Simulation summary

LDA run on tetragonal RhCuAl4 in P4/mmm finished: atomic volume = 16 A^3/atom
PET-OMat-S (machine-learned potential) run on trigonal In2GaSb3 in P3m1 finished: atomic volume = 34 A^3/atom
LDA run on cubic Al3InAs4 in P-43m finished: atomic volume = 24 A^3/atom
PBE run on trigonal Sn4Ge2SeTe5 in P3m1, (0001) plane strained biaxially by +3% finished: atomic volume = 31 A^3/atom
PBE run on hexagonal barium vanadium sulfide finished: atomic volume = 22 A^3/atom; vs observed: volume 21.97 Å³/atom (diffraction)
r2SCAN run on tetragonal NiGa4 in I4/mmm finished: atomic volume = 17 A^3/atom
PET-OMat-S (machine-learned potential) run on Cd2STe in P-4m2 finished: atomic volume = 31 A^3/atom
PBEsol run on hexagonal RbPb2PBr2 in P-6m2 finished: atomic volume = 31 A^3/atom
PBE run on monoclinic NbZrO4 in Pc finished: atomic volume = 11 A^3/atom
revPBE run on zinc-blende SiGe finished: atomic volume = 22 A^3/atom
MEAM (force field) run on tetragonal Co3Cu in I4/mmm, (110) plane strained biaxially by +0.8% finished: atomic volume = 12 A^3/atom
LDA run on In2Ga2SSe3 in P3m1, -0.5% biaxial strain in the (0001) plane finished: atomic volume = 25 A^3/atom
MACE-MPA-0 (machine-learned potential) run on LiInHf2O6 in R3, +2% uniaxial strain along [0001] finished: atomic volume = 13 A^3/atom
PBEsol run on orthorhombic copper cobalt tin sulfide in Fmm2, ε_[001] = +2%, uniaxial finished: atomic volume = 19 A^3/atom; vs observed: unstrained Cu2CoSnS4 (I-42m): volume 19.63 Å³/atom (diffraction)
PBE run on orthorhombic Cu2NiSn in Cmcm finished: atomic volume = 14 A^3/atom; vs observed: Cu2NiSn (Fm-3m): volume 13.26 Å³/atom (diffraction)
r2SCAN run on monoclinic Cd2Pb3Se2Te3 in Cm finished: atomic volume = 37 A^3/atom